Simulation summary

| crystal | space group | case | functional | remark | volume [Å³/atom] | measured |
|---|---|---|---|---|---|---|
| trigonal BiInCsH | P3m1 | +2% biaxial strain in the (0001) plane | DFT (PBEsol) | - | 32.7 | - |
| trigonal Mg2SrP2O8 | P-3 | - | hybrid DFT (HSE06) | - | 14.4 | - |
| trigonal NiRh2Ru7 | P3m1 | -4.5% biaxial strain in the (0001) plane | MACE-MPA-0 (machine-learned potential) | - | 12.8 | - |
| tetragonal Pb3Co2 | P-4c2 | - | SevenNet-0 (machine-learned potential) | - | 20.5 | - |
| ζ-Ti4N3 | - | - | DFT (r2SCAN) | - | 10.7 | - |
| orthorhombic mercury oxide | - | -0.8% biaxial strain in the (010) plane | rev-vdW-DF2 | - | 16.5 | unstrained HgO (Pnma): volume = 16.07 Å³/atom (diffraction) |
| Ga4NP2As | P3m1 | - | PET-OMAD-S (machine-learned potential) | - | 18.4 | - |
| NbAu | P4/mmm | -1% biaxial strain in the (001) plane | DFT (PBEsol) | - | 16.8 | - |
| tetragonal CHN | I4mm | at 1 GPa | r²SCAN+rVV10 | - | 11.2 | - |
| 36H-carborundum | - | +4.5% uniaxial strain along [0001] | hybrid DFT (HSE06) | - | 10.7 | unstrained SiC (P3m1): volume = 10.33 Å³/atom (diffraction) |
| orthorhombic Cu2Se3 | Cmcm | - | r²SCAN+rVV10 | - | 21.3 | - |
| monoclinic Sn3TiS6Se2 | C2 | - | DFT-LDA | - | 22.3 | - |
| MgTaPt6 | P4/mmm | - | DFT (r2SCAN) | - | 15.4 | - |
| hexagonal indium monobismuthide | P-6m2 | +2% uniaxial strain along [0001] | TM | doubtful: it relaxed to a cell whose proportions differ from the given one's by over 8% | 28.1 | unstrained InBi (P4/nmm): volume = 29.88 Å³/atom (diffraction) |
| KLaCl4 | P4/mmm | - | LAK | - | 29.2 | - |
| rhombohedral ordered GaSe0.5S0.5 | R3m | - | r²SCAN+rVV10 | - | 23.1 | - |
| trigonal AlInCaF6 | P312 | - | rMS-RPBEl | - | 18.5 | - |
| orthorhombic NiLa2Sb | Pnma | +2% uniaxial strain along [001] | DFT (PBEsol) | - | 26.7 | - |
| monoclinic GaNi2S3 | Cm | - | MACE-MPA-0 (machine-learned potential) | - | 17.6 | - |
| orthorhombic Ti4Zr2VNbAs4 | Amm2 | - | DFT (r2SCAN) | - | 16.9 | - |
| cubic MnMo2Ti | F-43m | - | DFT (PBEsol) | - | 14.0 | - |
| orthorhombic BT2 | Pnma | - | DFT (PBEsol) | - | 13.5 | BaTi2O5 (C2): volume = 12.70 Å³/atom (293 K, diffraction) |
| SrBiSbB2O7 | R3 | - | hybrid DFT (HSE06) | - | 13.4 | - |
| monoclinic Hf3SSe3Te2 | Cm | +1.6% biaxial strain in the (100) plane | rev-vdW-DF2 | - | 26.7 | - |
| Mg6TiO8 | Fm-3m | - | TM | - | 10.0 | - |
| Ba2MnP2O8 | C2/m | -0.8% biaxial strain in the (001) plane | hybrid DFT (HSE06) | - | 16.4 | unstrained Ba2MnP2O8 (P21/c): volume = 14.89 Å³/atom (diffraction) |
| CuGeF4 | C2/c | - | PET-OMat-S (machine-learned potential) | - | 13.8 | - |
| HfAu2 | I4/mmm | - | WC | - | 18.2 | - |
| orthorhombic CuRhNb4 | Cmmm | - | r²SCAN+rVV10 | - | 16.4 | - |
| tetragonal Pt3RuV2Si4 | P-4m2 | at 15 GPa | DFT (r2SCAN) | - | 14.3 | - |
| tetragonal Ir2ScHf | P42/mmc | - | MACE-MPA-0 (machine-learned potential) | - | 17.3 | - |
| orthorhombic Zr4As3O | Cmmm | - | DFT (PBEsol) | - | 17.9 | - |